r²SCAN gives Cu2ZnHfS4 (space group I-42m) a stiffness matrix element C11 of 102 GPa, a stiffness matrix element C12 of 77.1 GPa, a stiffness matrix element C13 of 67.9 GPa, a stiffness matrix element C33 of 97.3 GPa, a stiffness matrix element C44 of 25.4 GPa and a stiffness matrix element C66 of 33.2 GPa.
r²SCAN gives ZrCoAl5 (space group P4/mmm) a CIE 1976 lightness of 73, a CIE 1976 a* coordinate of 3, a CIELAB b* of -3 and a CIELAB chroma of 5.
r²SCAN gives In12GeBi3 (space group P4/mmm) a nearest-neighbour bond length d(In–Ge) of 3.17 Å, a dNN(In–In) of 3.17 Å and a nearest-neighbour bond length d(In–Bi) of 3.34 Å.
r²SCAN gives Tl2Mn2SnS6 (space group C2/m) a μ_0M_s of 0.36 T and a degree of spin polarisation at the Fermi energy of 100 %.
r²SCAN predicts that BaHf2F10 (space group C2/c) has a stiffness matrix element C44 of 12.4 GPa, a stiffness matrix element C55 of 49.1 GPa, a stiffness matrix element C66 of 19.8 GPa, a stiffness matrix element C15 of -11.0 GPa, a stiffness matrix element C25 of -4.7 GPa and a stiffness matrix element C35 of -10.9 GPa.
r²SCAN+rVV10 gives monoclinic sodium yttrium chloride (space group P2_1/c) a nearest-neighbour bond length d(Y–Cl) of 2.62 Å and a nearest-neighbour bond length d(Na–Cl) of 2.69 Å.
r²SCAN+U gives LiCaCrF6 (space group P312) a valence band effective density of states Nv at room temperature of 2.5e+21 per cm³, a ΔE to next VB (same spin) of 0.00 eV and a depth of the opposite-spin valence-band top below the VBM of 2.33 eV.
r²SCAN+rVV10 gives RbNa2Ag3Sb2 (space group R-3m) a nearest-neighbour bond length d(Ag–Sb) of 2.72 Å, a nearest-neighbour bond length d(Na–Sb) of 3.36 Å and a nearest-neighbour bond length d(Rb–Sb) of 3.71 Å.
r²SCAN+U gives NaCo2F5 (space group Cmcm) a nearest-neighbour bond length d(Co–F) of 2.00 Å and a nearest-neighbour bond length d(Na–F) of 2.22 Å.
r²SCAN+rVV10 gives Sn3TeSe8 (space group R-3m) a wavelength of the dip in R(λ) of 670 nm and a dip reflectivity R_dip of 34 %.
r²SCAN+rVV10 gives CeAg2SnBr8 (space group P2/m) a D(EF) with spin-orbit interaction of 0.66 per eV per atom.
HSE gives RbK2GdCr2O8 (space group C2) a magnitude of the largest Gd magnetic moment within atomic spheres of 6.85 μ_B and a magnitude of the largest Cr magnetic moment within atomic spheres of 0.75 μ_B.
r²SCAN gives MgNi6Si4 (space group P-6m2) an unscreened plasma frequency of 3.92 eV, a root-mean-square Fermi velocity of 4.87 ×10⁵ m/s, a figure of merit ρ0λ of 17.0 ×10⁻¹⁶ Ω m², a lowest Drude plasma frequency of 3.66 eV, a maximum plasma frequency of 4.41 eV and an electrical resistivity times electron mean free path (ρ·λ) for transport along the best axis of 12.7 ×10⁻¹⁶ Ω m².
r²SCAN+rVV10 predicts that Sr2CaAsN (space group P4/mmm) has a nearest-neighbour bond length d(Ca–N) of 2.37 Å, a nearest-neighbour bond length d(Sr–N) of 2.53 Å and a nearest-neighbour bond length d(Sr–As) of 3.47 Å.
r²SCAN+rVV10 predicts that Hg2BeTe3 (space group Cmc21) has an EFG Vzz (Be) of 0.057 ×10²¹ V/m², a Be-site field-gradient asymmetry parameter of 0.54, a size of the Be NMR quadrupolar coupling CQ of 0.073 MHz and a highest zero-field quadrupole resonance frequency of the Be nuclei of 0.038 MHz.
r²SCAN+rVV10 gives C4H4O2N2 (space group P2_1/c) a cell volume per atom of 9.2 Å3/atom. Experiment gives it a volume of 9.65 Å³/atom (293 K, diffraction).